triclinic VTiO3 (P1) | r2SCAN+U | valence-band effective DOS at 300 K: 1.1e+21 cm^-3 | E(VB) − E(VB−1) in the spin channel of the valence-band maximum: 0.03 eV | depth of the opposite-spin valence-band top below the VBM: 0.15 eV
orthorhombic Au5Pd6V (Immm) | DFT (r2SCAN) | V_zz at the V nucleus: -1.26 ×10²¹ V/m² | V-site field-gradient asymmetry parameter: 0.14 | V quadrupolar coupling magnitude: 1.58 MHz | V NQR frequency ν_NQR (highest line): 0.339 MHz
Fe2Rh3Cu (P-3m1) | DFT (r2SCAN) | unscreened plasma frequency: 4.91 eV | √⟨v_F²⟩: 4.25 ×10⁵ m/s | interconnect figure of merit ρλ: 13.1 ×10⁻¹⁶ Ω m² | minimum plasma frequency: 4.89 eV | largest principal value of ω_p: 4.91 eV | electrical resistivity times electron mean free path (ρ·λ) for transport along the best axis: 12.3 ×10⁻¹⁶ Ω m²
monoclinic C9H7NO4 (P2_1) | r2SCAN+rVV10 | V_zz at the N nucleus: -2.44 ×10²¹ V/m² | N-site field-gradient asymmetry parameter: 0.13 | N quadrupolar coupling magnitude: 1.21 MHz | N NQR frequency ν_NQR (highest line): 0.945 MHz
Ce6Mg23Si (Fm-3m) | DFT (r2SCAN) | mean atomic volume: 26 Å³ per atom [observed: volume 25.86 Å³/atom (298 K, diffraction)]
Nb4Mo3Cr (P4/mmm) | DFT (r2SCAN) | resistivity–mean free path product along the worst axis: 12.5 ×10⁻¹⁶ Ω m²
trigonal Cu3FrS2 (P-3m1) | r2SCAN+rVV10 | ab-plane hole mass: 0.73 m_e | hole effective mass along c: 2.6 m_e
orthorhombic AuCo3Zr6Hf2 (C222) | DFT (r2SCAN) | elastic stiffness C11: 132 GPa | elastic stiffness C12: 72.8 GPa | elastic stiffness C13: 73.5 GPa | elastic stiffness C22: 185 GPa | elastic stiffness C23: 125 GPa | elastic stiffness C33: 169 GPa